Computed values

At the PET-MAD-S 1.6 (machine-learned potential) level, a (0001)-oriented hcp Mg surface (film thickness 5.2 Å) shows a surface energy of 0.6 J/m2. Experiment gives Mg (P63/mmc) a mean surface energy of 0.79 J/m². At the MACE-MPA-0 (machine-learned potential) level, BaSrHfSnO6 (#82) shows a highest zone-centre vibration of the computed cell of 730.3 cm⁻¹. According to PBE, the (110) surface of MnCoNi2 (Pmmm) (6.2 Å film) (remark: doubtful) has a surface energy of 1.9 J/m2. According to PBE, Sb5As3 (#160) has a bulk modulus of 36 GPa. At the PBE level, a (110)-oriented cubic Na3Bi surface (film thickness 8.1 Å) shows a calculated band gap of 0.0 eV. As measured, Na3Bi (6-layer polytype, P63/mmc) has a band gap of 0.07 eV (film, 3 layers, 4.5 K, scanning tunnelling spectroscopy). According to vdW-DF-C09, Cl substituting for O (site 2 of 2) in SrTiO3 (P4/mbm) (1 in 18) has a calculated widest gap near the Fermi level of 1.797 eV and a calculated gap between filled and empty levels of 0.000 eV. Experimentally, undoped SrTiO3 (perovskite, Pm-3m) has a band gap of 3.3 eV. According to HSE06, K5Te3 (#87) has a calculated widest gap near the Fermi level of 0.986 eV and a calculated gap between filled and empty levels of 0.986 eV. According to AM05, the (100) surface of In2Ga3As5 (C2) (18.5 Å film) (remark: doubtful: it includes the strain energy of another functional's geometry) has a surface energy of 0.8 J/m2. At the MEAM (force field) level, the (010) surface of NiCu2 (Immm) (7.2 Å film) shows a surface energy of 1.5 J/m2. At the PBE0@PBE level, the (010) surface of LiInSe2 (Pna21) (4.3 Å film) shows an electron affinity of 3.4 eV. At the PBEsol level, Mg2CdZnTe4 (#156) shows a calculated widest gap near the Fermi level of 1.158 eV and a calculated gap between filled and empty levels of 1.158 eV. According to rev-vdW-DF2, LiZnPTe2Se2 (C2) has a mean electron effective mass of 0.66 m_e.